First-principles data

α-tin (Fd3̄m, no. 227) by GFN1-xTB (tight binding) → V/N 34.4 Å3/atom [experiment: volume = 34.19 Å³/atom (diffraction)]
NaCl-type strontium sulfide, P = 6 GPa by DFT (PBE) → calculated Eg 2.30 eV [experiment: SrS (Fm-3m) at ambient pressure: band gap = 4.1 eV]